Task: estimate the PBEsol result for BaCoNi3O8 (space group R-3m) (on the lattice of CaCoNi3O8).
Answer: compression modulus 166 GPa

Q: What does DD-RSH-CAM give for C20H10N2 (space group P-1) (at 4.5 GPa)?
A: The theoretical VBM–CBM gap is 1.57 eV.

Task: estimate the PBEsol result for ZrMn6GaPb5 (space group P-6m2) (remark: not the ground state).
Answer: ρ_calc 11.19 g cm⁻³, mean nearest-neighbor separation 2.708 angstrom, a 5.403 angstrom, c lattice constant 8.963 angstrom and mean distance between the Pb site and its first-shell neighbors 2.791 angstrom

Task: estimate the HSE06+D3 result for F (space group Cmce) (at 8 GPa).
Answer: longest F–X distance (X = first-shell neighbor) 1.385 angstrom and ΔV/V0 -31.99 %

Task: estimate the r2SCAN result for NbMoCo (space group Cm) (at 2.5 GPa).
Answer: a 8.048 angstrom, lattice constant b 7.469 angstrom, c lattice constant 6.138 angstrom, ρ_calc 9.458 g cm⁻³, mean nearest-neighbor separation 2.535 angstrom and shortest Mo–neighbor distance in the first coordination shell 2.436 angstrom

Q: What does PET-OMat-S+D3(BJ) (machine-learned potential) give for RhTeBr (space group C2/m)?
A: The minimum optical phonon frequency ω_min at the Γ point (imaginary modes negative) is 78.82 cm⁻¹.

Task: estimate the PBEsol result for EuC2 (space group C2/c).
Answer: polycrystalline longitudinal sound velocity 4.128 km s⁻¹, isotropic aggregate VS 2.354 km s⁻¹ and Debye characteristic temperature from elastic data 311.6 K

Q: What does LDA give for YInCl6 (space group C2/c) (remark: doubtful: it includes the strain energy of another functional's geometry)?
A: The relative energy E_rel (reference: C2 ordering) is -8.131 meV per atom.

Q: What does r2SCAN give for AgIn2AsS4 (space group Pmn21)?
A: The ρ_calc is 4.600 g cm⁻³, the mean nearest-neighbor separation is 2.401 angstrom, the a is 8.460 angstrom, the lattice constant b is 8.535 angstrom, the c lattice constant is 5.406 angstrom and the average distance from the In site to its 4 nearest neighbors is 2.612 angstrom.

Task: estimate the G0W0+BSE result for La2AlGaO6 (space group R-3).
Answer: optical reflectivity at a wavelength of 589 nm 12.60 % and refractive index at 589 nm 2.101

Q: What does HSE06 give for ThRhP (space group F-43m)?
A: The theoretical minimum vertical band gap is 1.738 eV and the hole effective mass (harmonic mean over directions) is 0.251 mₑ.

Task: estimate the r²SCAN+D4 result for LaAuCu2 (space group Cmcm) (remark: doubtful: it includes the strain energy of another functional's geometry).
Answer: total energy with respect to the Amm2 structure 2.23 meV per atom

Q: What does WC give for VCo (space group Pm-3m)?
A: The theoretical VBM–CBM gap is 0.00 eV.

Task: estimate the optB86b-vdW result for CuZn2AlTe4 (space group Aem2) (remark: doubtful: it includes the strain energy of another functional's geometry).
Answer: E_form -0.35 eV atom⁻¹

Q: What does LDA give for C12H12N2S2 (space group P-1) (at 3 GPa)?
A: The volume per atom is 8.2 Å^3/atom.

Task: estimate the DD-r²SCANH result for P (space group R-3m) (at 2 GPa).
Answer: theoretical VBM–CBM gap 2.72 eV
In the lab, P (orthorhombic layered black phosphorus, Cmce) at ambient pressure shows a band gap of 0.3 eV (electrical measurements).

Task: estimate the r2SCAN result for Ta3ZrW2C3 (space group P3m1).
Answer: ρ_calc 13.93 g cm⁻³, mean nearest-neighbor separation 2.175 angstrom, a 3.116 angstrom, c lattice constant 14.71 angstrom and average distance from the Zr site to its 3 nearest neighbors 2.279 angstrom

Task: estimate the GW (G0W0@HSE06) result for antifluorite Rb2O.
Answer: theoretical VBM–CBM gap 3.22 eV

Task: estimate the SevenNet-l3i5 (machine-learned potential) result for CaSbO3 (space group C2/m).
Answer: compression modulus 125 GPa

Q: What does WC give for NbO (space group Pm-3m)?
A: The average DOS within approximately ±0.2 eV of the Fermi level is 0.373 states/eV per atom.

Task: estimate the SevenNet-l3i5 (machine-learned potential) result for Co2Fe2Ni3 (space group Cm).
Answer: E_form -0.08 eV atom⁻¹

Q: What does r2SCAN give for CsNaI2O6 (space group Pm)?
A: The E_form is -1.04 eV atom⁻¹.

Task: estimate the r²SCAN+D3(BJ) result for BeLi2F4 (space group I-42m).
Answer: hole effective mass (harmonic mean over directions) 2.031 mₑ

Task: estimate the PBEsol result for Hf3ZrNi4Ga2Sb2 (space group C2) (+2.4% uniaxial strain along [001], other dimensions held).
Answer: theoretical VBM–CBM gap 0.41 eV